Crystal & Symmetry & System & Method & Remark & Highest optical phonon frequency at Γ [cm^-1] & expt. \\
\hline
zinc-blende AlP & F-43m, No. 216 & biaxially strained by +2.25% in the (001) plane & PBE & without LO-TO splitting & 418 & unstrained AlP (F-43m): zone-centre TO phonon 13.2 THz, or 440.3 cm⁻¹ \\
In2SeS & - & sheet, +2.4% biaxial strain in its plane & PET-MAD-S 1.6 (machine-learned potential) & without LO-TO splitting & 262 & - \\
tetragonal LaOF & - & uniaxially strained by -3.6% along [110], zero transverse strain & PBEsol & without LO-TO splitting & 505 & - \\
CaCdSn2 & P4/mmm & +1.2% biaxial strain in the (001) plane & PBE & without LO-TO splitting & 185 & - \\
TaVS5 & I4mm, No. 107 & - & PET-MAD-S 1.6 (machine-learned potential) & without LO-TO splitting & 464 & - \\
Zr3Mo3C2N4 & P-3m1, No. 164 & - & PBEsol & without LO-TO splitting & 612 & - \\
CuNi3 & Pm-3m, No. 221 & - & SevenNet-0 (machine-learned potential) & without LO-TO splitting & 262 & - \\
TeSe & P3221, No. 154 & - & r²SCAN+rVV10 & without LO-TO splitting & 181 & - \\
wurtzite CdTe & - & - & PET-OMAD-S (machine-learned potential) & without LO-TO splitting & 144 & CdTe (F-43m): highest zone-centre phonon 141 cm⁻¹ (Raman scattering) \\
NiAs-type MoN & P63/mmc, No. 194 & uniaxially strained by -4.5% along [1-100], zero transverse strain & PBE & without LO-TO splitting & 657 & - \\
Ca2Cd2O3S & P4/mmm, No. 123 & - & MACE-MPA-0 (machine-learned potential) & without LO-TO splitting & 471 & - \\
SbPbPO6 & P312, No. 149 & - & PBE & without LO-TO splitting & 708 & - \\
LiHgP & F-43m, No. 216 & biaxially strained by +1% in the (111) plane & PBE & doubtful: the k-mesh, or the interpolation on it, may be too coarse; without LO-TO splitting & 240 & - \\
CsPbClBr2 & P4/mmm, No. 123 & - & MACE-MPA-0+D3(BJ) (machine-learned potential) & without LO-TO splitting & 130 & - \\
rock-salt SrTe & Fm-3m, No. 225 & (001) biaxial strain, ε∥ = +1.6%, ε⊥ = 0 & PBEsol & without LO-TO splitting & 124 & - \\
In2GaSb3 & P3m1 & - & SevenNet-l3i5 (machine-learned potential) & without LO-TO splitting & 172 & - \\